Computed values

Task: estimate the LDA result for Al₂CS in R3m.
Answer: electron effective mass m* 0.32 m₀

Q: What does PBE give for tetragonal KHF₂ (uniaxially strained by +0.75% along [100])?
A: The average volume per atom is 14.3 Å3/atom.
Experiment gives unstrained KHF2 (I4/mcm) a volume of 13.68 Å³/atom (diffraction).

Q: What does PET-OMAD-S (machine-learned potential) give for tetragonal BaTiO₃ (+0.8% (100) biaxial strain) (remark: without LO-TO splitting)?
A: The maximum zone-center phonon frequency (no LO-TO splitting) is 531 1/cm.
Experiment gives unstrained BaTiO3 (P4mm) a highest zone-centre phonon of 515 cm⁻¹ (single crystal, Raman).

Task: estimate the PBEsol result for TaMoGeSi₃ in Amm2 (-0.75% (001) biaxial strain).
Answer: density of electronic states g(E) within roughly 0.2 eV on either side of the Fermi level 0.268 states/eV per atom, strain energy per atom 2.235 meV atom⁻¹ and half-trace of the in-plane stress tensor (compression negative) -3.295 GPa

Q: What does PBE give for a 2D form of InS?
A: The softest optical mode frequency at q = 0 (negative if unstable) is 42.84 1/cm.

Task: estimate the LAK result for Lu₂CaS₄ in Fd3̄m.
Answer: computed E_gap 3.36 eV

Task: estimate the PET-OMat-S (machine-learned potential) result for wilkmanite (Ni₃Se₄) in C2/m.
Answer: average volume per atom 16.8 Å3/atom
When it is measured, the volume is 16.79 Å³/atom (diffraction).

Task: estimate the LAK result for La₂Ag₃Cu₃Al₄ in Amm2 (uniaxially strained by +1.6% along [010]).
Answer: density of electronic states g(E) within roughly 0.4 eV on either side of the Fermi level 0.413 states/eV per atom

Task: estimate the LDA (VWN) result for TaW in R3̄m.
Answer: computed E_gap 0.00 eV

Q: What does PBEsol give for GaP?
A: The average volume per atom is 20.1 Å3/atom.
Experimentally, it has a volume of 20.24 Å³/atom (diffraction).

Q: What does MACE-MPA-0 (machine-learned potential) give for HfVO₄ in I4̄m2 (relaxed from the Imm2 structure)?
A: The energy relative to the I4̄m2 phase is 0.00 meV atom⁻¹.

Q: What does PBE give for TiMoN₂ in P3̄m1?
A: The formation energy is -0.99 eV per atom.